First-principles data

## Ge4Te3Se in P2/c
r2SCAN+rVV10 results
main component V_zz of the EFG tensor at Se: 4.09 ×10²¹ V/m²
selenium electric field gradient (EFG) asymmetry parameter: 0.03

## Cr₂N in Pbcn
r2SCAN results
DOS at E_F: 0.15 per eV per atom

## YLaSi in P4/nmm
r2SCAN results
real part of the dielectric function at 633 nm: 11
imaginary permittivity ε″ at 633 nm: 20

## Ag₂Sc₃ in I4/mmm
r2SCAN results
heat of formation: -0.20 eV/atom

## Al₅Ga₂Ag in I4/mmm
r2SCAN results
heat of formation: 0.07 eV/atom

## TiZrO₄ in P2₁/c
r2SCAN results
bulk elastic modulus: 219 GPa
expt.: TiZrO4 (columbite-type (alpha-PbO2), disordered cations, Pbcn): bulk modulus 144 GPa (ceramic, 300 K, high-pressure x-ray diffraction)

## Pt₃Pd₂Rh₂ in C2/m
r2SCAN results
C11: 327 GPa
C12: 187 GPa
C13: 144 GPa
C22: 306 GPa
C23: 193 GPa
C33: 330 GPa

## Pr₄O₈PCl in Pmn2₁
r2SCAN results
electron effective mass m*: 1.90 m₀

## NaLaW2O8 in I-4
r2SCAN results
Pugh's ratio B/G: 2.33
compressional wave velocity: 4.14 km s⁻¹
transverse wave speed c_T: 2.17 km s⁻¹
mean sound velocity v_m: 2.42 km s⁻¹
Debye temperature: 300 K
minimum lattice thermal conductivity κ_min: 0.82 W m⁻¹ K⁻¹

## Sn₂Sr₅ in C2/c
r2SCAN results
computed E_g: 0.00 eV

## Ba3Ag2Ga9 in Immm
r2SCAN results
closest Ga–Ga contact distance: 2.67 Å
shortest Ag–Ga distance: 2.76 Å
shortest Ba–Ga distance: 3.31 Å

## TaMn₂Se₆ in C2/m
r2SCAN+rVV10 results
C46: 13.7 GPa